Computed values

[r²SCAN+D4] wurtzite ZnO (space group P63mc), -1.2% biaxial strain in the (10-10) plane: theoretical band gap = 1.2 eV; vs experiment: unstrained ZnO (P63mc): band gap = 3.4 eV
[HSE] ScSbO4 (space group Cmmm): theoretical band gap = 3.4 eV
[r²SCAN] ZrNi5As (space group P4/mmm, tetragonal), on the lattice of ZrPd5As: theoretical band gap = 0.0 eV
[HSE] Cd4SSe3 (space group R3m, rhombohedral): theoretical band gap = 1.5 eV
[r²SCAN] Be2Zn3S4Se (space group I-4m2, tetragonal), +1.2% shear strain between [100] and [001]: theoretical band gap = 3.3 eV
[DFT-LDA] BaCaH2O2At2 (space group Cm, monoclinic): theoretical band gap = 2.7 eV
[DFT-LDA] AuAlS2 (space group R-3m): theoretical band gap = 1.3 eV
[HISS] Pb5SSe4 (space group R3m, rhombohedral), on the lattice of Hg5SSe4: theoretical band gap = 0.4 eV
[EV93] K2CaCl4 (space group C2/m, monoclinic), +2% biaxial strain in the (010) plane, other dimensions held: theoretical band gap = 5.7 eV
[WC] CsK2As (space group Fm-3m, cubic): theoretical band gap = 0.8 eV
[GGA-PBEsol] Sn6S2Se3Te (space group P2/m, monoclinic): theoretical band gap = 0.0 eV
[DD-r²SCANH] γ-H4NBr: theoretical band gap = 7.3 eV